Relaxed structures from a DFT study of interstitial Cr in Bi2Te3 (R-3m)

They can include metastable forms and reference structures, such as a clean host or a free molecule. Learned potentials proposed many of the starting structures, and made any amorphous part.

A periodic cell (Bi20CrTe30, atomic moments summing to 3.4 μB), relaxed in r2SCAN+rVV10:
51
Lattice="-10.9873 3.8061 0 -2.1975 6.3435 -10.4599 -2.1975 -8.8809 -10.4599" pbc="T T T"
Bi -13.172 0.011 -18.895
Bi -8.763 0.011 -18.849
Te -10.985 -1.261 -17.129
Te -6.61 -1.287 -17.124
Te -13.223 2.533 -17.149
Te -13.18 -2.504 -14.274
Te -8.785 -2.464 -14.277
Te -4.373 -2.466 -14.277
Te -10.978 1.332 -14.29
Te -13.148 5.138 -14.273
Te -6.576 1.36 -14.204
Bi -6.593 -3.754 -12.554
Bi -13.201 0.02 -12.557
Bi -10.993 -3.772 -12.506
Bi -8.839 0.027 -12.52
Bi -4.356 0.049 -12.501
Bi -10.988 3.821 -12.545
Bi -13.151 7.627 -12.514
Bi -6.564 3.904 -12.364
Te -2.198 -8.863 -10.464
Te -4.405 -5.105 -10.534
Te -8.782 -5.05 -10.479
Te -10.999 -1.252 -10.461
Te -6.61 -1.233 -10.49
Te -4.369 2.546 -10.451
Te -13.176 2.551 -10.493
Te -10.969 6.369 -10.477
Te -8.791 2.565 -10.448
Te -6.576 6.411 -10.409
Bi -4.418 -2.599 -8.58
Bi -2.228 -6.383 -8.444
Bi -8.82 -2.507 -8.43
Bi -10.98 1.297 -8.398
Bi -6.621 1.263 -8.438
Bi -2.142 1.281 -8.42
Bi -8.764 5.095 -8.384
Bi -4.386 5.064 -8.386
Te -2.253 -3.798 -6.67
Te -4.402 -0.058 -6.735
Te -8.82 -0.018 -6.671
Te -10.989 3.783 -6.651
Te -6.604 3.777 -6.659
Te -2.194 3.776 -6.665
Te -6.598 -3.725 -6.59
Cr -4.401 -2.528 -5.242
Te -2.195 -1.316 -3.9
Te -6.532 -1.236 -3.813
Te -8.747 2.588 -3.792
Te -4.37 2.596 -3.817
Bi -2.216 1.295 -2.096
Bi -6.557 1.352 -2.038

A periodic cell (Bi20CrTe30, charge -1, atomic moments summing to 2.6 μB), relaxed in r2SCAN+rVV10 with forces of up to 0.14 eV/Å left:
51
Lattice="-10.9873 3.8061 0 -2.1975 6.3435 -10.4599 -2.1975 -8.8809 -10.4599" pbc="T T T"
Bi -13.161 -0.01 -18.905
Bi -8.781 0.062 -18.879
Te -6.625 -1.314 -17.157
Te -13.212 2.494 -17.187
Te -10.991 -1.281 -17.149
Te -8.785 -2.504 -14.325
Te -4.388 -2.476 -14.3
Te -13.18 -2.445 -14.283
Te -10.98 1.335 -14.315
Te -6.613 1.292 -14.253
Te -13.126 5.065 -14.289
Te -8.748 5.105 -14.244
Bi -13.135 7.56 -12.601
Bi -6.604 -3.757 -12.549
Bi -11.002 -3.707 -12.506
Bi -8.793 -0.046 -12.531
Bi -4.401 -0.008 -12.506
Bi -13.16 0.064 -12.547
Bi -10.969 3.787 -12.525
Bi -6.66 3.759 -12.423
Te -8.791 -5.045 -10.487
Te -4.398 -5.027 -10.505
Te -11.007 -1.302 -10.524
Te -6.612 -1.255 -10.535
Te -2.212 -1.241 -10.49
Te -4.378 2.526 -10.465
Te -10.975 6.344 -10.473
Te -6.603 6.349 -10.454
Te -8.843 2.492 -10.416
Bi -2.212 -6.448 -8.529
Bi -6.666 1.243 -8.506
Bi -8.76 -2.511 -8.383
Bi -2.15 1.318 -8.37
Bi -8.778 5.078 -8.437
Bi -4.429 5.059 -8.424
Bi -4.199 -2.441 -8.262
Bi -11.209 1.157 -8.27
Te -6.625 3.726 -6.709
Te -2.215 3.821 -6.676
Te -6.585 -3.816 -6.64
Te -8.815 -0.025 -6.638
Te -4.402 0.107 -6.556
Cr -2.111 -1.517 -6.455
Te -10.99 3.991 -6.454
Te -2.163 -4.208 -6.346
Te -8.765 2.545 -3.854
Te -4.375 2.611 -3.804
Te -2.226 -1.251 -3.713
Bi -6.607 1.3 -2.089
Bi -2.194 1.422 -1.999
Te -0.006 0.006 -0.026

A periodic cell (Bi38CrTe57, charge +3, atomic moments summing to 2.7 μB), relaxed in r2SCAN+rVV10:
96
Lattice="-4.3949 10.1496 -10.4599 -15.3822 3.8061 0 -4.3949 12.687 10.4599" pbc="T T T"
Bi -6.584 8.879 -8.364
Bi -13.201 12.63 -8.426
Bi -17.615 12.675 -8.44
Bi -8.796 12.701 -8.353
Te -17.574 15.218 -6.755
Te -4.376 7.587 -6.704
Te -15.399 11.407 -6.734
Te -10.984 11.407 -6.696
Te -6.566 11.431 -6.702
Te -13.186 15.172 -6.733
Te -8.819 15.26 -6.728
Te -11.02 6.327 -3.756
Te -6.596 6.351 -3.765
Te -4.384 10.145 -3.763
Te -13.207 10.173 -3.757
Te -8.793 10.155 -3.771
Te -6.596 13.987 -3.77
Te -17.592 17.772 -3.761
Te -17.565 10.159 -3.725
Te -15.418 14.002 -3.735
Te -10.991 14.004 -3.741
Te -8.749 17.753 -3.729
Te -13.171 17.922 -3.671
Bi -8.786 5.057 -2.108
Bi -10.997 8.879 -2.096
Bi -6.594 8.877 -2.08
Bi -13.201 12.729 -2.092
Bi -8.789 12.696 -2.085
Bi -19.795 16.496 -2.097
Bi -13.184 5.078 -2.002
Bi -4.381 5.127 -2.035
Bi -15.348 8.888 -2.022
Bi -17.604 12.685 -2.045
Bi -15.452 16.525 -2.035
Bi -10.867 16.504 -1.985
Bi -6.569 16.482 -2.023
Bi -17.583 20.256 -2.011
Bi -8.719 20.254 -2.003
Bi -13.136 20.313 -1.697
Te -8.794 7.559 -0.077
Te -11.03 11.438 -0.076
Te -6.572 11.444 -0.05
Te -10.974 3.825 0.032
Te -6.594 3.803 -0.001
Te -2.214 3.778 -0.034
Te -13.162 7.62 0.005
Te -4.411 7.635 0.005
Te -15.355 11.406 0.021
Te -17.605 15.249 -0.006
Te -13.176 15.227 0.015
Te -8.798 15.218 -0.015
Te -19.757 19.004 0.009
Te -21.998 22.842 -0.02
Te -17.564 22.81 -0.005
Te -8.815 22.825 -0.005
Te -15.405 19.001 0.054
Te -10.944 19.006 0.076
Te -13.181 22.885 0.077
Bi -8.839 10.131 1.701
Bi -15.385 6.336 2.003
Bi -10.976 6.259 2
Bi -6.675 6.278 2.001
Bi -17.621 10.159 2.02
Bi -13.253 10.191 2.004
Bi -4.392 10.191 2.011
Bi -11.104 13.94 1.987
Bi -6.526 13.921 2.041
Bi -15.404 13.965 2.024
Bi -19.755 21.569 2.047
Bi -13.186 17.749 2.086
Bi -8.773 17.717 2.092
Bi -17.568 17.759 2.098
Bi -15.382 21.568 2.081
Te -15.39 8.881 3.701
Te -10.859 8.947 3.706
Te -6.732 8.933 3.679
Te -8.804 12.516 3.677
Te -17.607 12.681 3.709
Te -13.224 12.691 3.73
Te -10.98 16.441 3.742
Te -6.558 16.449 3.74
Te -19.769 16.48 3.763
Te -15.385 16.462 3.77
Te -17.593 20.303 3.764
Te -13.183 20.289 3.772
Cr -8.787 10.137 5.233
Te -15.355 11.42 6.749
Te -13.157 15.184 6.726
Te -8.792 15.272 6.732
Te -6.72 11.341 6.758
Te -10.846 11.358 6.781
Te -17.571 15.22 6.76
Te -19.783 19.031 6.753
Bi -15.34 13.941 8.439
Bi -10.907 14.015 8.458
Bi -6.604 14.036 8.458

A periodic cell (Bi38CrTe57, charge +2, atomic moments summing to 3.4 μB), relaxed in r2SCAN+rVV10:
96
Lattice="-4.3949 10.1496 -10.4599 -15.3822 3.8061 0 -4.3949 12.687 10.4599" pbc="T T T"
Bi -6.572 8.886 -8.375
Bi -17.585 12.689 -8.426
Bi -13.188 12.667 -8.419
Bi -8.786 12.714 -8.371
Te -4.376 7.602 -6.69
Te -15.386 11.419 -6.705
Te -10.988 11.431 -6.682
Te -6.575 11.436 -6.691
Te -17.568 15.236 -6.719
Te -13.193 15.215 -6.711
Te -8.809 15.261 -6.705
Te -11.009 6.322 -3.771
Te -6.593 6.329 -3.781
Te -17.576 10.148 -3.754
Te -4.397 10.144 -3.787
Te -13.206 10.16 -3.774
Te -8.802 10.151 -3.785
Te -15.412 13.983 -3.763
Te -10.998 13.995 -3.767
Te -6.598 13.97 -3.789
Te -17.583 17.774 -3.774
Te -8.77 17.758 -3.75
Te -13.188 17.855 -3.713
Bi -8.797 5.049 -2.089
Bi -11.012 8.874 -2.085
Bi -6.607 8.87 -2.085
Bi -17.614 12.682 -2.054
Bi -13.214 12.717 -2.087
Bi -8.804 12.694 -2.085
Bi -19.794 16.496 -2.099
Bi -13.199 5.068 -2.023
Bi -4.395 5.095 -2.041
Bi -15.377 8.881 -2.033
Bi -15.446 16.512 -2.036
Bi -10.913 16.5 -2.001
Bi -6.588 16.481 -2.037
Bi -17.6 20.268 -2.001
Bi -8.747 20.258 -1.994
Bi -13.168 20.304 -1.769
Te -8.792 7.579 -0.056
Te -11.014 11.433 -0.054
Te -6.578 11.438 -0.051
Te -10.982 3.811 0.01
Te -6.594 3.804 -0.001
Te -2.205 3.798 -0.011
Te -13.179 7.618 -0.004
Te -4.407 7.622 -0.011
Te -15.378 11.424 0.003
Te -17.588 15.241 -0.009
Te -13.182 15.227 0.013
Te -8.799 15.222 -0.016
Te -19.775 19.015 0.008
Te -15.4 19.01 0.05
Te -21.98 22.832 -0.005
Te -17.57 22.828 0.008
Te -8.8 22.83 0.004
Te -10.96 19.012 0.053
Te -13.184 22.868 0.053
Bi -8.807 10.142 1.769
Bi -10.973 6.29 1.998
Bi -6.638 6.306 2.012
Bi -15.373 6.351 2.024
Bi -17.601 10.175 2.029
Bi -13.231 10.191 1.996
Bi -4.375 10.184 1.997
Bi -11.062 13.949 2.001
Bi -6.537 13.935 2.035
Bi -15.388 13.969 2.037
Bi -8.765 17.731 2.085
Bi -17.57 17.764 2.095
Bi -13.173 17.757 2.083
Bi -19.749 21.574 2.052
Bi -15.373 21.579 2.083
Te -15.385 8.899 3.732
Te -10.915 8.925 3.704
Te -6.659 8.922 3.693
Te -8.792 12.582 3.718
Te -17.6 12.699 3.739
Te -13.205 12.692 3.751
Te -19.779 16.484 3.772
Te -15.383 16.484 3.784
Te -10.979 16.454 3.768
Te -6.569 16.464 3.762
Te -17.584 20.307 3.787
Te -13.179 20.301 3.786
Cr -8.784 10.133 5.23
Te -15.365 11.407 6.717
Te -17.584 15.207 6.73
Te -13.165 15.188 6.707
Te -8.786 15.236 6.709
Te -19.791 19.022 6.721
Te -10.913 11.37 6.761
Te -6.662 11.368 6.755
Bi -15.363 13.93 8.428
Bi -10.943 13.989 8.445
Bi -6.61 14.006 8.457

A periodic cell (Bi38CrTe57, charge +1, atomic moments summing to 4.1 μB), relaxed in r2SCAN+rVV10:
96
Lattice="-4.3949 10.1496 -10.4599 -15.3822 3.8061 0 -4.3949 12.687 10.4599" pbc="T T T"
Te -4.4 10.146 -10.454
Bi -17.588 12.684 -8.417
Bi -13.192 12.67 -8.41
Bi -8.789 12.7 -8.38
Te -4.385 7.605 -6.682
Te -15.389 11.419 -6.693
Te -10.991 11.425 -6.678
Te -6.583 11.432 -6.685
Te -17.575 15.231 -6.709
Te -13.192 15.218 -6.701
Te -8.805 15.246 -6.702
Te -10.997 6.331 -3.775
Te -6.589 6.335 -3.781
Te -17.574 10.147 -3.768
Te -4.393 10.148 -3.782
Te -13.195 10.157 -3.778
Te -8.791 10.15 -3.783
Te -15.397 13.977 -3.772
Te -10.984 13.979 -3.77
Te -6.591 13.968 -3.782
Te -17.578 17.773 -3.779
Te -8.776 17.76 -3.757
Te -13.176 17.797 -3.722
Bi -8.791 5.06 -2.08
Bi -4.388 5.088 -2.052
Bi -10.998 8.88 -2.078
Bi -6.591 8.876 -2.075
Bi -17.592 12.686 -2.055
Bi -13.2 12.712 -2.081
Bi -8.789 12.694 -2.073
Bi -19.775 16.503 -2.083
Bi -13.188 5.07 -2.034
Bi -15.375 8.883 -2.044
Bi -15.42 16.503 -2.035
Bi -10.933 16.491 -2.011
Bi -6.584 16.491 -2.039
Bi -17.59 20.281 -2.019
Bi -8.754 20.273 -2.014
Bi -13.17 20.299 -1.846
Te -10.983 3.803 0.005
Te -6.593 3.805 0
Te -2.202 3.805 -0.005
Te -13.182 7.615 -0.007
Te -8.794 7.591 -0.038
Te -4.402 7.619 -0.012
Te -15.383 11.423 -0.008
Te -11.007 11.429 -0.039
Te -6.581 11.43 -0.034
Te -17.586 15.231 -0.007
Te -13.191 15.232 0
Te -8.787 15.217 0.001
Te -19.775 19.022 0.007
Te -15.398 19.018 0.032
Te -10.965 19.016 0.038
Te -21.972 22.832 0.004
Te -17.572 22.825 0.009
Te -13.182 22.855 0.037
Bi -8.805 10.147 1.849
Bi -15.379 6.347 2.034
Bi -10.981 6.303 2.015
Bi -6.621 6.307 2.013
Bi -17.595 10.162 2.034
Bi -13.221 10.174 2.012
Bi -4.388 10.167 2.015
Bi -6.561 13.942 2.038
Bi -15.392 13.957 2.039
Bi -11.041 13.955 2.012
Bi -8.773 17.737 2.08
Bi -17.585 17.752 2.081
Bi -13.186 17.755 2.072
Bi -19.766 21.568 2.053
Bi -15.386 21.57 2.075
Bi -10.977 21.568 2.078
Te -15.388 8.896 3.747
Te -10.958 8.903 3.721
Te -6.63 8.893 3.719
Te -8.801 12.642 3.728
Te -17.596 12.693 3.751
Te -13.2 12.687 3.757
Te -19.781 16.48 3.777
Te -15.386 16.481 3.778
Te -10.988 16.47 3.767
Te -6.578 16.47 3.772
Te -17.585 20.299 3.782
Te -13.185 20.297 3.783
Cr -8.79 10.134 5.234
Te -15.369 11.411 6.706
Te -10.948 11.4 6.741
Te -6.623 11.39 6.738
Te -17.576 15.21 6.713
Te -13.169 15.199 6.701
Te -8.785 15.226 6.698
Te -19.782 19.023 6.708
Bi -15.367 13.942 8.424
Bi -10.959 13.988 8.446
Bi -6.6 13.993 8.442

A periodic cell (Bi38CrTe57, charge +3, atomic moments summing to 2.7 μB), relaxed in r2SCAN+rVV10:
96
Lattice="-4.3949 10.1496 -10.4599 -15.3822 3.8061 0 -4.3949 12.687 10.4599" pbc="T T T"
Bi -6.572 8.885 -8.351
Bi -13.195 12.641 -8.412
Bi -17.601 12.682 -8.423
Bi -8.788 12.708 -8.344
Te -4.377 7.595 -6.669
Te -15.399 11.417 -6.696
Te -10.991 11.427 -6.663
Te -6.568 11.441 -6.672
Te -17.569 15.232 -6.717
Te -13.197 15.185 -6.696
Te -8.823 15.268 -6.693
Te -11.014 6.318 -3.786
Te -6.59 6.333 -3.797
Te -8.792 10.146 -3.805
Te -4.387 10.136 -3.798
Te -17.563 10.151 -3.76
Te -13.203 10.162 -3.789
Te -15.41 13.992 -3.773
Te -10.992 13.999 -3.778
Te -6.592 13.966 -3.805
Te -8.752 17.749 -3.761
Te -17.587 17.767 -3.795
Te -13.172 17.888 -3.716
Bi -8.794 5.051 -2.116
Bi -11.007 8.874 -2.107
Bi -6.605 8.868 -2.096
Bi -17.617 12.686 -2.064
Bi -13.209 12.724 -2.104
Bi -8.802 12.689 -2.102
Bi -19.799 16.49 -2.109
Bi -15.454 16.528 -2.061
Bi -13.199 5.069 -2.022
Bi -4.387 5.116 -2.049
Bi -15.362 8.883 -2.035
Bi -10.873 16.495 -1.993
Bi -6.574 16.47 -2.044
Bi -17.588 20.248 -2.01
Bi -8.725 20.243 -2.003
Bi -13.151 20.301 -1.728
Te -8.791 7.566 -0.069
Te -11.022 11.438 -0.069
Te -6.572 11.445 -0.061
Te -10.98 3.817 0.024
Te -6.594 3.803 0
Te -2.209 3.788 -0.026
Te -13.165 7.62 0.002
Te -4.407 7.631 0
Te -15.363 11.415 0.018
Te -17.593 15.246 -0.006
Te -13.183 15.225 0.021
Te -8.793 15.219 -0.02
Te -19.768 19.008 0.01
Te -21.988 22.836 -0.017
Te -17.569 22.812 -0.001
Te -8.811 22.826 -0.001
Te -15.405 19.001 0.064
Te -10.952 19.007 0.069
Te -13.183 22.878 0.069
Bi -8.825 10.142 1.73
Bi -15.371 6.345 2.021
Bi -10.967 6.262 2.005
Bi -6.666 6.286 2.02
Bi -17.614 10.183 2.044
Bi -13.25 10.201 2.005
Bi -4.387 10.197 2.01
Bi -11.1 13.949 1.995
Bi -15.4 13.975 2.044
Bi -6.523 13.916 2.066
Bi -8.765 17.723 2.104
Bi -17.561 17.763 2.11
Bi -13.175 17.756 2.101
Bi -19.741 21.568 2.069
Bi -15.372 21.579 2.097
Te -15.388 8.897 3.737
Te -10.873 8.947 3.724
Te -6.7 8.934 3.715
Te -8.805 12.549 3.721
Te -17.616 12.702 3.751
Te -13.223 12.697 3.762
Te -10.982 16.446 3.776
Te -19.772 16.483 3.798
Te -15.384 16.478 3.803
Te -6.567 16.456 3.776
Te -17.588 20.308 3.801
Te -13.185 20.299 3.804
Cr -8.789 10.137 5.232
Te -6.708 11.342 6.738
Te -15.346 11.399 6.708
Te -10.88 11.356 6.744
Te -17.578 15.203 6.722
Te -13.15 15.178 6.691
Te -8.779 15.259 6.696
Te -19.789 19.022 6.716
Bi -15.347 13.92 8.413
Bi -10.915 14.007 8.439
Bi -6.612 14.033 8.453

A periodic cell (Bi20CrTe30, charge +3, net moment 3 μB), relaxed in HSE06:
51
Lattice="-10.9873 3.8061 0 -2.1975 6.3435 -10.4599 -2.1975 -8.8809 -10.4599" pbc="T T T"
Te -4.413 -2.525 -20.891
Bi -13.161 -0.026 -18.875
Bi -8.754 -0.055 -18.825
Te -13.204 2.508 -17.186
Te -10.988 -1.29 -17.103
Te -6.606 -1.346 -17.12
Te -13.179 -2.512 -14.284
Te -8.805 -2.477 -14.279
Te -4.379 -2.452 -14.282
Te -10.995 1.303 -14.309
Te -13.115 5.092 -14.263
Te -6.58 1.422 -14.164
Te -8.637 5.051 -14.209
Bi -6.598 -3.737 -12.582
Bi -13.237 0.017 -12.621
Bi -10.964 3.746 -12.582
Bi -11.007 -3.778 -12.513
Bi -8.902 -0.009 -12.549
Bi -4.312 0.029 -12.483
Bi -13.099 7.51 -12.495
Bi -6.562 3.831 -12.241
Te -8.766 -5.087 -10.498
Te -4.407 -5.139 -10.548
Te -10.982 -1.259 -10.455
Te -6.616 -1.227 -10.531
Te -13.148 2.56 -10.545
Te -10.987 6.333 -10.471
Te -8.82 2.513 -10.379
Te -4.362 2.497 -10.396
Te -6.575 6.409 -10.381
Bi -4.418 -2.554 -8.679
Bi -2.256 -6.501 -8.483
Bi -8.873 -2.433 -8.44
Bi -6.666 1.242 -8.442
Bi -2.078 1.279 -8.38
Bi -11.001 1.332 -8.34
Bi -4.384 5.008 -8.345
Bi -8.734 5.062 -8.309
Te -4.401 -0.156 -6.758
Te -2.343 -3.787 -6.718
Te -6.525 -3.738 -6.702
Te -8.85 -0.018 -6.664
Te -6.603 3.723 -6.645
Te -2.177 3.747 -6.648
Te -10.972 3.773 -6.616
Cr -4.389 -2.544 -5.23
Te -2.26 -1.336 -3.761
Te -4.375 2.616 -3.805
Te -8.766 2.57 -3.743
Bi -2.226 1.335 -2.093
Bi -6.528 1.427 -1.986

A periodic cell (Bi20CrTe30, charge +2, net moment 4 μB), relaxed in HSE06:
51
Lattice="-10.9873 3.8061 0 -2.1975 6.3435 -10.4599 -2.1975 -8.8809 -10.4599" pbc="T T T"
Bi -13.166 -0.007 -18.887
Bi -8.761 -0.032 -18.847
Te -13.214 2.519 -17.184
Te -10.99 -1.277 -17.128
Te -6.617 -1.322 -17.124
Te -13.178 -2.488 -14.275
Te -8.798 -2.465 -14.271
Te -4.372 -2.444 -14.272
Te -10.979 1.323 -14.294
Te -13.14 5.118 -14.261
Te -8.66 5.086 -14.217
Te -6.59 1.341 -14.132
Bi -6.592 -3.736 -12.572
Bi -13.214 0.037 -12.588
Bi -10.963 3.78 -12.572
Bi -11.002 -3.756 -12.516
Bi -8.873 0.006 -12.53
Bi -4.347 0.032 -12.489
Bi -13.11 7.549 -12.513
Bi -6.569 3.83 -12.291
Te -8.766 -5.063 -10.502
Te -4.403 -5.094 -10.536
Te -6.623 -1.222 -10.515
Te -13.138 2.564 -10.522
Te -10.961 6.365 -10.499
Te -2.214 -8.853 -10.442
Te -11.008 -1.249 -10.443
Te -8.831 2.55 -10.418
Te -4.357 2.533 -10.426
Te -6.577 6.402 -10.407
Bi -4.411 -2.52 -8.65
Bi -2.251 -6.465 -8.479
Bi -6.632 1.279 -8.452
Bi -8.858 -2.432 -8.43
Bi -11.005 1.336 -8.368
Bi -2.108 1.302 -8.412
Bi -4.386 5.047 -8.37
Bi -8.755 5.079 -8.355
Te -4.393 -0.032 -6.809
Te -6.556 -3.751 -6.722
Te -2.323 -3.783 -6.724
Te -8.826 -0.002 -6.68
Te -6.607 3.756 -6.67
Te -2.182 3.773 -6.671
Te -10.989 3.793 -6.647
Cr -4.395 -2.522 -5.24
Te -2.228 -1.285 -3.759
Te -8.754 2.598 -3.758
Te -4.363 2.633 -3.817
Bi -2.22 1.34 -2.096
Bi -6.532 1.432 -2.003

A periodic cell (Bi20CrTe30, charge +1, net moment 5 μB), relaxed in HSE06:
51
Lattice="-10.9873 3.8061 0 -2.1975 6.3435 -10.4599 -2.1975 -8.8809 -10.4599" pbc="T T T"
Bi -13.172 0.001 -18.885
Bi -8.774 -0.014 -18.859
Te -13.214 2.52 -17.177
Te -10.992 -1.279 -17.139
Te -6.613 -1.303 -17.135
Te -13.174 -2.485 -14.264
Te -8.789 -2.465 -14.26
Te -4.373 -2.452 -14.261
Te -10.982 1.331 -14.275
Te -6.584 1.345 -14.191
Te -13.146 5.136 -14.249
Te -8.738 5.121 -14.2
Bi -6.594 -3.749 -12.556
Bi -13.199 0.032 -12.565
Bi -10.995 -3.765 -12.517
Bi -8.85 0.024 -12.53
Bi -4.357 0.039 -12.504
Bi -10.987 3.818 -12.544
Bi -13.138 7.607 -12.504
Bi -6.574 3.848 -12.353
Te -13.183 -5.057 -10.459
Te -8.785 -5.052 -10.485
Te -4.399 -5.073 -10.509
Te -11.003 -1.242 -10.465
Te -6.612 -1.232 -10.5
Te -13.169 2.559 -10.498
Te -10.966 6.358 -10.477
Te -4.368 2.543 -10.442
Te -8.799 2.555 -10.442
Te -6.581 6.382 -10.433
Bi -4.407 -2.54 -8.589
Bi -2.225 -6.408 -8.455
Bi -8.832 -2.49 -8.439
Bi -10.981 1.297 -8.396
Bi -6.622 1.27 -8.436
Bi -2.132 1.285 -8.411
Bi -8.77 5.084 -8.378
Bi -4.384 5.06 -8.385
Te -4.399 -0.038 -6.751
Te -6.6 -3.791 -6.714
Te -2.244 -3.814 -6.741
Te -8.82 -0.019 -6.691
Te -10.987 3.783 -6.667
Te -6.607 3.763 -6.683
Te -2.19 3.774 -6.682
Cr -4.397 -2.523 -5.241
Te -2.186 -1.244 -3.767
Te -8.754 2.597 -3.764
Te -4.367 2.615 -3.805
Bi -2.206 1.323 -2.085
Bi -6.558 1.375 -2.027

A periodic cell (Bi20CrTe30, net moment 4 μB), relaxed in HSE06:
51
Lattice="-10.9873 3.8061 0 -2.1975 6.3435 -10.4599 -2.1975 -8.8809 -10.4599" pbc="T T T"
Bi -8.789 -0.078 -18.88
Bi -13.186 -0.015 -18.894
Te -13.201 2.489 -17.169
Te -11.008 -1.306 -17.147
Te -6.618 -1.323 -17.133
Te -13.16 -2.48 -14.265
Te -8.778 -2.484 -14.239
Te -4.369 -2.487 -14.235
Te -10.96 1.305 -14.226
Te -6.581 1.314 -14.225
Te -13.146 5.082 -14.225
Te -8.754 5.116 -14.212
Bi -10.999 -3.788 -12.516
Bi -6.595 -3.797 -12.538
Bi -13.182 0.015 -12.545
Bi -8.797 0 -12.487
Bi -4.374 0.009 -12.478
Bi -10.985 3.79 -12.474
Bi -13.184 7.578 -12.545
Bi -6.547 3.828 -12.447
Te -8.785 -5.063 -10.477
Te -4.397 -5.141 -10.523
Te -10.986 -1.275 -10.451
Te -2.204 -1.269 -10.454
Te -10.99 6.347 -10.478
Te -6.586 6.349 -10.458
Te -6.584 -1.257 -10.443
Te -8.783 2.533 -10.437
Te -4.379 2.529 -10.446
Bi -4.382 -2.663 -8.493
Bi -2.208 -6.437 -8.444
Bi -8.801 -2.517 -8.425
Bi -6.566 1.237 -8.376
Bi -10.961 1.269 -8.404
Bi -4.391 5.048 -8.4
Bi -8.798 5.06 -8.404
Bi -2.194 1.255 -8.348
Te -6.612 -3.875 -6.7
Te -2.189 -3.901 -6.716
Te -8.807 -0.042 -6.667
Te -11.004 3.748 -6.657
Te -6.625 3.775 -6.694
Te -2.193 3.802 -6.676
Te -4.409 0.219 -6.503
Cr -4.402 -2.432 -5.427
Te -2.197 -1.317 -3.845
Te -8.77 2.579 -3.777
Te -4.386 2.62 -3.821
Bi -2.218 1.397 -2.053
Bi -6.577 1.337 -2.038
Te -0.005 -0.007 -0.013

A periodic cell (Bi20CrTe30, charge +4, net moment 2 μB), relaxed in HSE06:
51
Lattice="-10.9873 3.8061 0 -2.1975 6.3435 -10.4599 -2.1975 -8.8809 -10.4599" pbc="T T T"
Te -4.41 -2.52 -20.889
Bi -13.152 -0.017 -18.868
Bi -8.75 -0.045 -18.811
Te -13.191 2.512 -17.18
Te -10.978 -1.287 -17.096
Te -6.594 -1.338 -17.112
Te -13.189 -2.515 -14.289
Te -8.813 -2.478 -14.283
Te -4.388 -2.462 -14.294
Te -11.014 1.288 -14.31
Te -13.124 5.09 -14.272
Te -6.589 1.424 -14.175
Te -8.65 5.042 -14.227
Bi -6.609 -3.737 -12.585
Bi -13.253 0.009 -12.622
Bi -10.985 3.743 -12.586
Bi -11.015 -3.789 -12.518
Bi -8.924 -0.004 -12.546
Bi -4.311 0.022 -12.49
Bi -13.102 7.502 -12.49
Bi -6.575 3.844 -12.238
Te -8.768 -5.094 -10.502
Te -4.416 -5.141 -10.546
Te -10.984 -1.259 -10.452
Te -6.606 -1.237 -10.521
Te -13.153 2.562 -10.543
Te -10.985 6.332 -10.475
Te -8.816 2.514 -10.38
Te -4.372 2.509 -10.404
Te -6.567 6.408 -10.384
Bi -4.404 -2.559 -8.675
Bi -2.239 -6.507 -8.477
Bi -8.872 -2.423 -8.449
Bi -6.668 1.249 -8.441
Bi -2.055 1.275 -8.386
Bi -10.983 1.335 -8.336
Bi -4.373 5.004 -8.343
Bi -8.718 5.069 -8.308
Te -4.39 -0.16 -6.752
Te -2.328 -3.781 -6.7
Te -6.527 -3.734 -6.694
Te -8.841 -0.018 -6.659
Te -6.593 3.732 -6.635
Te -2.17 3.749 -6.646
Te -10.955 3.788 -6.615
Cr -4.389 -2.544 -5.226
Te -2.26 -1.34 -3.769
Te -8.779 2.563 -3.751
Te -4.386 2.609 -3.811
Bi -2.227 1.331 -2.096
Bi -6.546 1.433 -1.991

A periodic cell (Bi20CrTe30, charge -4), relaxed in HSE06 with forces of up to 0.12 eV/Å left:
51
Lattice="-10.9873 3.8061 0 -2.1975 6.3435 -10.4599 -2.1975 -8.8809 -10.4599" pbc="T T T"
Bi -8.803 0.112 -18.895
Bi -13.263 -0.056 -18.828
Te -13.257 2.574 -17.293
Te -11.017 -1.302 -17.165
Te -6.615 -1.199 -17.215
Te -13.217 -2.603 -14.362
Te -8.843 -2.501 -14.365
Te -4.494 -2.466 -14.409
Te -11.062 1.411 -14.385
Te -6.65 1.379 -14.347
Te -13.064 5.103 -14.226
Te -8.796 5.094 -14.191
Bi -13.226 0.043 -12.744
Bi -8.835 0.01 -12.657
Bi -4.443 0.019 -12.671
Bi -6.694 -3.714 -12.56
Bi -11.041 -3.747 -12.512
Bi -10.909 3.785 -12.451
Bi -13.128 7.515 -12.497
Bi -6.614 3.736 -12.372
Te -2.307 -1.406 -10.781
Te -6.733 -1.167 -10.731
Te -4.442 -4.981 -10.568
Te -11.063 -1.205 -10.646
Te -4.398 2.555 -10.577
Te -8.835 -5.063 -10.516
Te -13.181 -5.025 -10.466
Te -8.736 2.489 -10.478
Te -11.013 6.247 -10.371
Te -6.578 6.291 -10.395
Bi -2.232 -6.268 -8.564
Bi -8.79 -2.474 -8.495
Bi -4.161 -1.92 -8.361
Bi -6.019 0.705 -8.279
Bi -11.329 1.477 -8.302
Bi -8.768 4.969 -8.335
Bi -4.414 5.008 -8.311
Bi -2.443 0.791 -8.189
Te -8.66 -0.057 -6.854
Te -6.639 -3.744 -6.82
Te -6.558 3.702 -6.702
Te -2.221 3.772 -6.639
Cr -2.154 -1.266 -6.49
Te -2.036 -3.971 -6.432
Te -10.764 3.619 -6.208
Te -4.283 0.182 -5.812
Te -2.117 -1.287 -3.716
Te -8.679 2.489 -3.705
Te -4.427 2.625 -3.669
Bi -6.636 1.212 -1.915
Bi -2.215 1.423 -1.949
